Computed values

| compound | symmetry | case | functional | remark | result | experiment |
|---|---|---|---|---|---|---|
| CdIr2MgO12Sr6 | #155 | - | DFT-PBE | doubtful | density of states within about 0.4 eV of the Fermi energy 0.344 states/eV per atom; spin polarization around the Fermi energy -46.56 % | - |
| NbRu4Sc2Si4Ta | #6 | - | DFT-PBE | - | density of states within about 0.4 eV of the Fermi energy 0.571 states/eV per atom; ΔH_mix relative to ScTaRu2Si2 (Pmn21) and ScNbRu2Si2 (Pmn21) -0.241 meV per atom | - |
| palladium | - | neutral interstitial hydrogen atom, 27-atom simulation cell | optB88-vdW | doubtful | density of states within about 0.4 eV of the Fermi energy 1.468 states/eV per atom | - |
| TaMoS4 | C2/m | - | PBE+D3(BJ) | doubtful | density of states within about 0.4 eV of the Fermi energy 0.425 states/eV per atom | - |
| PdSn4 | #68 | - | DFT-PBEsol | - | density of states within about 0.4 eV of the Fermi energy 0.382 states/eV per atom; highest Γ-point phonon frequency of the simulation cell 165.6 cm-1 | - |
| B8CrMo | #2 | - | PW91 | - | density of states within about 0.4 eV of the Fermi energy 0.118 states/eV per atom | - |
| Ge2Si2TaTi | #5 | - | DFT-PBEsol | - | density of states within about 0.4 eV of the Fermi energy 0.324 states/eV per atom | - |
| TiNbCN | P3m1 | B substituting for C, 25% B | DFT-PBEsol | - | density of states within about 0.4 eV of the Fermi energy 0.713 states/eV per atom | - |
| O8Ta2TiV | #8 | - | DFT (LDA) | - | density of states within about 0.4 eV of the Fermi energy 0.380 states/eV per atom; spin polarization around the Fermi energy 49.46 %; max. atomic spin moment ms 1.328 μ_B | - |
| Ti5CN4 | R-3m | neutral N vacancy (site 2 of 2), 40-atom cell | DFT-PBE | - | density of states within about 0.4 eV of the Fermi energy 0.393 states/eV per atom | - |
| CaO6PbTa2 | #121 | substitutional nitrogen on the oxygen site (2-fold site), dopant: N, 16.7% | DFT-PBE | - | density of states within about 0.4 eV of the Fermi energy 0.237 states/eV per atom | - |
| GaPbTa6 | #200 | neutral vacancy on the lead sublattice, 32-atom simulation cell | DFT-PBE | - | density of states within about 0.4 eV of the Fermi energy 1.159 states/eV per atom | - |
| CaMnSi | #129 | - | DFT (LDA) | - | density of states within about 0.4 eV of the Fermi energy 0.779 states/eV per atom; spin polarization around the Fermi energy -12.33 %; max. atomic spin moment ms 1.776 μ_B | ordered moment 2.84 μB (powder, for Mn, neutron diffraction) |
| Pd5Sr | #191 | - | DFT-PBEsol | - | density of states within about 0.4 eV of the Fermi energy 0.838 states/eV per atom | - |
| ordered MoAs0.5P1.5 | #8 | - | revPBE | - | density of states within about 0.4 eV of the Fermi energy 0.326 states/eV per atom | - |
| quicksilver | #191 | substitutional magnesium impurity (11-fold site), substituted fraction x = 1/27 | DFT-PBEsol | - | density of states within about 0.4 eV of the Fermi energy 0.273 states/eV per atom | - |